DFT results

formula	space group	theory	bulk modulus B0 [GPa]	measured
Mg₂YCu₂	I4/mmm, No. 139	SevenNet-0 (machine-learned potential)	56	-
B2 FeSi	-	r2SCAN	270	bulk modulus = 225 GPa (powder, experimental equation of state to 67 GPa)
NbIr₂Cu	P4/mmm, No. 123	HSE06	279	-
ScInS₂	R3m, No. 160	PBEsol	52	-
NbAu4	I4/m	HSE06	175	-
PbZnS₂	R3̄m, No. 166	PET-OMat-S (machine-learned potential)	63	-
CaHOAt	C2/m, No. 12	PET-MAD-S 1.6 (machine-learned potential)	24	-
NaCuF₂	R3̄m, No. 166	SevenNet-l3i5 (machine-learned potential)	39	-
Sr₃CaZn₂N₃Cl₃	Cm, No. 8	PBEsol	50	-
Cs₂GaF₅	P4/mmm, No. 123	HSE06	23	-
ordered Cs₁.₅Rb₁.₅Au₂I	C2/m, No. 12	MACE-MPA-0 (machine-learned potential)	9	-
Ti₃TaIr₂	Cmmm, No. 65	PBEsol	217	-